At the r²SCAN level, substitutional copper on the magnesium site in cubic Fe2Mg (space group Fd-3m) (1 of 8 replaced) (remark: doubtful) shows a substitutional energy of 0.62 eV. According to r²SCAN, a neutral lanthanum vacancy (14-fold site) in triclinic In3La3Rh2 (space group P-1) (simulation box of 32 atoms) has a density of states within about 0.4 eV of the Fermi energy of 0.550 states/eV per atom. According to r²SCAN, MgVO3 (space group Cmcm) has a largest local spin magnetic moment μ_spin of 1.025 μB. According to HSE06, a (11-20) film of Ho2CF2 (about 7 Å thick, with Y for the outermost Ho) has an ionization potential (IP) of 3.25 eV. At the BEEF-vdW level, a neutral nickel vacancy (site 1 of 4) in tetragonal FeNi9Zn2 (space group P4/mmm) (48 atoms per supercell, pure elements as reference) (remark: doubtful: it includes the strain energy of another functional's geometry) shows a formation energy E_f of 1.48 eV. According to r²SCAN, a neutral S interstitial in CdHg2S3 (space group I-4m2) (30-atom cell, from the pure elements) has a formation energy E_f of 1.22 eV. According to GFN1-xTB (tight binding), a sheet of ZrTi3Se8 has a calculated energy of the lowest unoccupied state relative to the highest occupied state of 0.031 eV. According to MACE-MPA-0+D3(BJ) (machine-learned potential), orthorhombic Au2CsP (space group Cmcm) has a bulk modulus of 28 GPa. According to HSE06, the (110) surface of B2NP (space group Pmc21) (5.0 Å film) has a calculated VBM–CBM gap of 3.17 eV. According to PBEsol, cubic MnRuSnTi (space group F-43m) has a net magnetization of 0.23 μB per atom. According to r²SCAN+SOC, cubic HHoO (space group F-43m) has a calculated largest eigenvalue gap in the neighborhood of the Fermi level of 2.177 eV and a calculated energy of the lowest unoccupied state relative to the highest occupied state of 2.177 eV. According to PBEsol, the (11-20) face of rhombohedral PdPt2Si4 (space group R-3m) (film 9.6 angstroms in thickness) has a vacuum work function of 4.87 eV. At the PBEsol level, monoclinic ordered RbNa0.5Li0.5CuAs (space group Pm) (remark: doubtful) shows a total (electronic + ionic) dielectric constant of 14.0. At the r²SCAN+rVV10 level, the (100) face of orthorhombic AlCo3Ti2 (space group Cmmm) (film 8.2 angstroms in thickness) (remark: doubtful) shows a vacuum work function of 4.60 eV. According to HSEsol, a neutral silicon vacancy (next to 6 Hf and 3 Ti) in trigonal HfSiTi (space group P31m) (simulation box of 27 atoms) has a density of states within about 0.4 eV of the Fermi energy of 0.444 states/eV per atom. At the HSE06 level, the (110) surface of Co5Ga4Al (space group P4/mmm) (8.0 Å film) shows a density of states within about 0.2 eV of the Fermi energy of 0.383 states/eV per atom. According to optB88-vdW, Au3InBiSb (space group Amm2) has a density of states within about 0.4 eV of the Fermi energy of 0.363 states/eV per atom. At the r²SCAN level, substitutional germanium on the titanium site in corundum-type O3Ti2 (1 of 16 replaced) (remark: doubtful) shows a substitutional energy of 5.48 eV. At the HSE06 level, the (10-10) face of trigonal CO2Zr6 (space group P-31m) (film 14.6 angstroms in thickness) shows a density of states within about 0.2 eV of the Fermi energy of 0.547 states/eV per atom. At the HSE06@PBE level, a nanosheet of 2H-S2W (1-layer-thick film) shows an ionization potential (IP) of 5.89 eV. In experiments on S2W (R3m), the ionisation energy is 5.74 eV (film, 1 layer). According to r²SCAN, the (110) surface of BaCa4Zn (space group P4/mmm) (5.4 Å film) has a vacuum work function of 2.61 eV. At the optB88-vdW level, substitutional tin on the bismuth site in hexagonal BaBiCu (space group P63/mmc) (1 of 8 replaced) shows a substitutional energy of 0.50 eV. At the MACE-MPA-0 (machine-learned potential) level, a neutral chlorine vacancy in trigonal CaCl6SbTl (space group P312) (27 atoms per supercell, pure elements as reference) shows a formation energy E_f of 2.28 eV. According to r²SCAN+D3(BJ)-ATM, the (110) face of tetragonal Al2NbRh (space group P4/mmm) (film 6.2 angstroms in thickness) has a density of states within about 0.2 eV of the Fermi energy of 0.750 states/eV per atom. According to r²SCAN, the (001) face of monoclinic CuNi (space group C2/m) (film 15.4 angstroms in thickness) has a density of states within about 0.2 eV of the Fermi energy of 0.936 states/eV per atom, a near-E_F spin polarization of -61.52 % and a largest local spin magnetic moment μ_spin of 0.565 μB. At the r²SCAN+D3(BJ) level, GaSi2P (space group I-42d) shows a formation enthalpy of -0.05 eV per atom. According to r²SCAN, NaAg3ZrSe2S2 (space group Cmm2) has a transverse elastic wave velocity in the polycrystal of 1.599 km/s and a Debye temperature (elastic) of 179.2 K. According to HSE06, the (001) surface of ZnAs2 (space group P43212) (19.3 Å film) has a calculated VBM–CBM gap of 1.77 eV. Experimentally, bulk ZnAs2 (monoclinic, P21/c) has a band gap of 1.05 eV (exciton optical spectroscopy). According to HSE06, the (110) face of orthorhombic Al2FeMn (space group Cmcm) (film 12.2 angstroms in thickness) has a net magnetization of 1.49 μB per atom. At the r²SCAN level, substitutional hafnium on the tantalum site in tetragonal AlMoTaTi (space group P4mm) (1 of 8 replaced) shows a density of states within about 0.4 eV of the Fermi energy of 0.533 states/eV per atom. At the PBEsol level, a neutral zinc vacancy in rhombohedral Al2Te6Zn3 (space group R3) (simulation box of 33 atoms) shows a calculated largest eigenvalue gap in the neighborhood of the Fermi level of 0.707 eV and a calculated energy of the lowest unoccupied state relative to the highest occupied state of 0.549 eV. At the r²SCAN level, substitutional hafnium on the titanium site in cubic CoIrScTi (space group F-43m) (1 of 8 replaced) shows a density of states within about 0.4 eV of the Fermi energy of 0.411 states/eV per atom, a near-E_F spin polarization of 57.56 %, a net spin magnetic moment per cell of 7.974 μB and a largest local spin magnetic moment μ_spin of 1.529 μB.